DFT results

At the DFT-PBEsol level, Al replacing Sn (site 2 of 2) in TaPd₁₂Sn₃ in #123 (1 in 6) shows an electronic density of states near the Fermi level (within about 0.4 eV) of 0.236 states/eV per atom.
According to DFT (r2SCAN), the VNiGa(112̄0) surface in #187 (6.1 Å film) has a computed bandgap energy of 0.00 eV.
According to DFT-PBEsol, the (11-20) surface of InBi in P-6m2 (15.4 Å film) has a surface formation energy of 0.38 J/m^2.
According to DFT (r2SCAN), the WFe₅Al₄(101) surface in #123 (8.5 Å film) (remark: doubtful: the cell isn't fully relaxed) has a computed bandgap energy of 0.00 eV.
At the r2SCAN+SOC level, L12 Pt₃Al shows an electronic density of states near the Fermi level (within about 0.4 eV) of 0.565 states/eV per atom.
At the r2SCAN+SOC level, the Au₃Ag₂(110) surface in #139 (4.0 Å film) shows an electronic density of states near the Fermi level (within about 0.2 eV) of 0.233 states/eV per atom.
Experiment gives undoped SrO (Fm-3m) a band gap of 5.7 eV. According to hybrid DFT (HSE06), Hf substituting for Sr in rock-salt SrO in Fm-3m (1 in 16) (remark: doubtful: the moment doesn't fit the electron count, so bands are partly filled on this k-mesh) has a computed largest energy gap near the Fermi level of 4.368 eV, a computed HOMO-LUMO gap of 0.000 eV, a net μ_spin per cell of 1 μB and a maximum atom-resolved spin moment of 0.053 μB.
According to HISS+SOC, the In₄GaP₄As(100) surface in #119 (6.2 Å film) has a computed bandgap energy of 1.03 eV.
At the mBEEF level, the Mg₂TiAu₃(110) surface in #123 (8.9 Å film) shows a work function Φ of 4.19 eV.
According to r2SCAN-L, neutral antisite Ni on the Zr sublattice (6-fold site) in Zr₁₀NiSnSb₄ in #5 (32-atom cell) has an electronic density of states near the Fermi level (within about 0.4 eV) of 0.930 states/eV per atom.
At the hybrid DFT (HSE06) level, Ge replacing Al in MoRu₃Al₂ in #123 (1 in 8) shows a ΔE_sub of 0.77 eV.
According to MACE-MPA-0 (machine-learned potential), the MgHg₂Zn₂Se₅(100) surface in #119 (4.2 Å film) has a surface formation energy of 0.19 J/m^2.